First-principles data

Task: estimate the GFN1-xTB (tight binding) result for B₅N₃PAs [Imm2] ((100) in-plane biaxial strain of +1.5%).
Answer: volume 8.6 Å³ per atom

Task: estimate the AM05 result for Pd₇Al [Fm3̄m].
Answer: energy of formation -0.33 eV per atom

Q: What does DFT (PBEsol) give for Hg₃SSe₂ [P3m1] (remark: without LO-TO splitting)?
A: The top optical phonon is 264 cm⁻¹.

Task: estimate the HSE12s result for HgSbP [Cm] (+0.8% uniaxial strain along [010]).
Answer: computed band gap 0.00 eV

Task: estimate the PET-MAD-S 1.6 (machine-learned potential) result for Li₂Ag₂TiS₄ [C222].
Answer: lowest optical phonon at the zone centre (negative if imaginary) -157.5 cm⁻¹

Q: What does r2SCAN meta-GGA give for PdTe₂ (palladium ditelluride) [P3̄m1] (ε_[112̄0] = -2%, uniaxial)?
A: The computed band gap is 0.00 eV.
Experiment gives unstrained PdTe2 (P-3m1) a band gap of 0 eV (a metal, no gap).

Q: What does HSE06 hybrid DFT give for HfTi₂SiO₈ [Cmm2]?
A: The longest distance from Ti to its first shell of neighbours is 2.040 Å.

Q: What does HSE06 hybrid DFT give for AgScSe₂ [I4̄2d] (in the AgInSe₂ lattice)?
A: The computed smallest direct gap is 2.984 eV.

Task: estimate the DFT (PBEsol) result for AuAlI₄ [I4̄].
Answer: bulk modulus 9 GPa

Task: estimate the DFT (PBEsol) result for NaRb₂TlI₆ [R3̄] (remark: doubtful).
Answer: mean electronic relative permittivity 5.668 and long-wavelength refractive index (mean over directions) 2.381

Q: What does DFT-LDA give for Cd5SSeTe3 [R3m] (-1.6% uniaxial strain along [0001]) (remark: doubtful: the gap is so narrow that the bands may be crossed or inverted)?
A: The computed band gap is 0.11 eV.

Q: What does DFT (PBEsol) give for ordered Al₁.₅Ga₀.₅SbBi [Fmm2] (ε_[010] = -1%, uniaxial)?
A: The lowest optical phonon at the zone centre (negative if imaginary) is 44.95 cm⁻¹.